Computed values

According to HSE06 hybrid DFT, the (110) surface of Ra2TlTaO6 (Fm-3m) (12.0 Å film) has a computed Eg (direct) of 1.980 eV. According to mTASK, In2O8SnTe(100) surface (Cmmm, no. 65) (10.0 Å thick) has a computed bandgap of 0.0 eV. According to DFT (PBEsol), Ag4In (I4/m, no. 87) has a cell volume per atom of 18 Å3/atom. According to HISS, a film, in (010) orientation, of Co5CuPt6 (~11 Å slab cut parallel to {110} of the tetragonal parent structure, with Fe occupying the outermost Co sites) (remark: doubtful: the cells may be in different spin or electronic states, so their differences needn't come from the stated change) has a net magnetization of 1.3 μB per atom. At the DFT-LDA level, IrMnTiZn(110) surface (F-43m, no. 216) (6.3 Å thick) (remark: doubtful) shows a work function φ of 4.8 eV. At the DFT (PBEsol) level, Co2ScTi(110) surface (P4/mmm, no. 123) (8.4 Å thick) shows a density of states N(E) averaged over approximately EF ± 0.2 eV of 0.820 states/eV per atom and a largest local spin magnetic moment μ_spin of 0.000 Bohr magnetons. At the DFT (PBEsol) level, ordered LaP0.5As0.5(110) surface (P4/mmm, no. 123) (9.1 Å thick) shows a computed bandgap of 0.0 eV. At the MACE-MPA-0 (machine-learned potential) level, Sc2Pt5Zn (Pbam) shows an arithmetic mean of the Voigt and Reuss shear moduli of 73.40 GPa, a VRH-averaged elastic modulus E of 195.0 GPa, a ν (Hill average) of 0.328, a vL (polycrystal) of 4.429 km/s, a polycrystalline transverse sound velocity of 2.240 km/s and a θD from elastic constants of 296.4 K. At the EAM (force field) level, the (11-20) surface of PtPdNi2 (R-3m) (5.3 Å film) shows a surface formation energy of 1.9 J/m^2. According to optB88-vdW, the (110) surface of Sb3Te2Se2 (C2/m) (12.2 Å film) has a work function φ of 4.3 eV. At the DFT (PBEsol) level, the Ca(K) defect in potassium metaniobate (KNbO3) (P4mm, no. 99) (12.5% Ca doping) shows a lattice parameter along the a axis of 3.984 Å, a c lattice constant of 3.984 Å, an average nearest-neighbor distance at the 12-coordinate dopant site of 2.756 Å and a change in average atomic volume of -1.301 %. According to r2SCAN+D3(BJ), ordered InSe0.75S0.25 (Pm, no. 6) has a hole conductivity effective mass (directional harmonic mean) of 0.253 m0. According to r2SCAN meta-GGA, CaMgAu2 (P4/mmm) has a density of states N(E) averaged over approximately EF ± 0.2 eV of 0.401 states/eV per atom and a mean carrier speed at the Fermi energy of 8.169 10⁵ m/s. According to vdW-DF, MoS3TaTe (P2/m, no. 10) has a density of states N(E) averaged over approximately EF ± 0.4 eV of 0.492 states/eV per atom. According to HSE12, a free-standing 2D crystal of AlNaP2Se6 (C2, no. 5) (2-layer slab) has an electron affinity χ of 3.5 eV. At the r2SCAN meta-GGA level, Au2Ba8P(100) surface (C2/m, no. 12) (6.6 Å thick) shows a density of states N(E) averaged over approximately EF ± 0.2 eV of 1.350 states/eV per atom. According to DFT (PBEsol), the Co(Cu) defect (next to 10 Cu and 2 Ge) in Cu8Ge (I4/mmm, no. 139) (on 1 of 24 sublattice sites) (remark: doubtful) has a total spin magnetic moment of the cell of 0.926 Bohr magnetons and a largest local spin magnetic moment μ_spin of 0.798 Bohr magnetons. At the DFT (PBEsol) level, Au4Sb2SiSn (Imma, no. 74) shows a density of states N(E) averaged over approximately EF ± 0.4 eV of 0.410 states/eV per atom and a highest Γ-point phonon frequency of the simulation cell of 243.9 cm^-1. At the DFT (PBEsol) level, MgO6Si2Zn(001) surface (C2/c, no. 15) (5.0 Å thick) shows a computed bandgap of 2.9 eV. According to DFT-LDA, Co4CuTa (F-43m, no. 216) has a density of states N(E) averaged over approximately EF ± 0.4 eV of 1.368 states/eV per atom, a spin polarisation near the Fermi level of -36.57 % and a largest local spin magnetic moment μ_spin of 0.595 Bohr magnetons. According to GAM, Cd substituting for Zn in YHfZn2 (P4/mmm) (1 in 16) (remark: doubtful: it includes the strain energy of another functional's geometry) has a substitution energy of 0.5 eV. According to DFT (PBEsol), Mg2Se4TeZn3 (Cm, no. 8) has a lattice parameter along the a axis of 7.123 Å, a unit cell dimension b of 4.121 Å, a c lattice constant of 17.23 Å, a crystallographic density Dx of 4.563 g/cm^3, a mean nearest-neighbour distance of 2.494 Å and a mean Zn–neighbor distance (4 nearest neighbors) of 2.480 Å. According to HSE06 hybrid DFT, the Cr(In) defect in corundum-type diindium trisulfide (on 1 of 12 sublattice sites) has a computed largest energy gap near the Fermi level of 1.714 eV, a computed occupied-unoccupied gap of 1.714 eV, a total spin magnetic moment of the cell of 3 Bohr magnetons and a largest local spin magnetic moment μ_spin of 3.063 Bohr magnetons. In the lab, undoped In2S3 (beta, tetragonal, I41/amd) shows a band gap of 2.0 eV (single crystal, optical absorption). According to PBEsol+U, the (010) surface of NbVO5 (P21/m) (3.7 Å film) (remark: doubtful: it includes the strain energy of another functional's geometry) has a surface formation energy of 0.6 J/m^2.